Simulation summary

- ClF5Pb2 in I4mm, no. 107: DFT-r2SCAN cell volume per atom 24.4 Å³ per atom
- Mg2S3TeZn2 in P3m1, no. 156, same cell size and shape as Cd2Zn2S3Te: r²SCANh theoretical direct band gap 1.122 eV
- SiTa2 in P-3m1, no. 164: DFT-r2SCAN a-axis length 3.343 angstrom, c-axis length 5.431 angstrom, mass per unit volume 12.32 g/cc, average nearest-neighbor distance 2.543 angstrom, minimum distance from Ta to its nearest neighbors 2.543 angstrom, maximum distance from Ta to its first-shell neighbors 2.866 angstrom [measured: SiTa2 (I4/mcm): density = 13.54 g/cm³ (X-ray)]
- CoLa2Sn in R3m, no. 160: DFT-HSE06 ΔEf -0.18 eV atom⁻¹
- LuN in F-43m: MS2 theoretical Eg 2.29 eV [measured: LuN (rock-salt, Fm-3m): band gap = 1.6 eV]
- Cl4CsK3 in Cmmm, no. 65, +1.5% isotropic strain within the (010) plane: r²SCAN+D4 cell volume per atom 34.7 Å³ per atom
- I2O4Pb3Te in Amm2, no. 38: DFT-HSE06 cell volume per atom 22.7 Å³ per atom
- Bi6Cd4O13 in Amm2, no. 38, same cell size and shape as Ca4Bi6O13: DFT-r2SCAN theoretical direct band gap 2.387 eV
- Ir3Mg in Imm2, no. 44, -0.75% isotropic strain within the (001) plane: vdW-DF-cx cell volume per atom 14.3 Å³ per atom
- MgTe in R-3m: rev-vdW-DF2 theoretical Eg 2.00 eV [measured: MgTe (phase not stated): band gap = 3.5 eV (approximate value)]
- In2S3 in R-3c, no. 167, -3% isotropic strain within the (11-20) plane: PBEsol+D3 cell volume per atom 21.4 Å³ per atom [measured: unstrained In2S3 (R-3c): volume = 21.83 Å³/atom (diffraction)]
- CaMg3 in Pm-3m, no. 221, same cell size and shape as Mg3Y: HSEsol lowest optical phonon frequency at Γ (imaginary shown as negative) 158.0 cm-1
- GeHf4Ni in I422, no. 97: DFT-r2SCAN cell volume per atom 18.6 Å³ per atom
- NbSi4Ti in F222, no. 22: r²SCAN+SOC theoretical Eg 0.00 eV
- B2Ga3P5 in Imm2, no. 44: DFT-PBEsol effective mass of electrons 0.36 m_e
- O4Pb3 in Pbam, no. 55, +0.75% isotropic strain within the (100) plane: DFT-r2SCAN cell volume per atom 17.2 Å³ per atom [measured: unstrained O4Pb3 (P42/mbc): volume = 18.20 Å³/atom (293 K, diffraction)]